When a two-dimensional crystal of BiInSe₃ (+1.5% biaxial strain in its plane) is calculated with TPSS, the calculated band gap is 1.2 eV. When W₄SeTe₇ (Pm) (+3% biaxial strain in the (001) plane) is calculated with r2SCAN, the calculated band gap is 0.0 eV. We ran r2SCAN+rVV10 on Cd₄S₂SeTe (Pmm2) (at 3 GPa) and found that its calculated band gap is 0.0 eV. When YScAl2N4 (Pmmm) is calculated with HSE03, the calculated band gap is 1.7 eV. When TaW₃S₇Se (P3m1) (+3% biaxial strain in the (0001) plane) is calculated with PBE+D3(BJ), the calculated band gap is 0.0 eV. When TaNb₄CrN₆ (P3m1) (-0.8% uniaxial strain along [11-20]) is calculated with vdW-DF-cx, the calculated band gap is 0.0 eV. When Mn₆PbGaC₂ (P4/mmm) is calculated with r2SCAN, the calculated band gap is 0.0 eV. When WMoSe₂Te₂ (P3m1) is calculated with LDA (remark: doubtful: the k-points may have missed a band edge, or a crossing of bands), the calculated band gap is 0.5 eV. When MgSiAs2 (I-42d) is measured, the band gap is 1.83 eV. We ran PW91 on chalcopyrite MgSiAs2 (I-42d) and found that its calculated band gap is 1.3 eV. We ran HSE06+D3(BJ) on Ge₄SnSiN₈ (R3m) (+1% biaxial strain in the (0001) plane, other dimensions held) and found that its calculated band gap is 2.7 eV. We ran r2SCAN on YAlGa₂N₄ (I4̄) (-0.8% uniaxial strain along [001]) and found that its calculated band gap is 2.5 eV. When a sheet of In2Te3 is calculated with HSE06, the calculated band gap is 0.0 eV.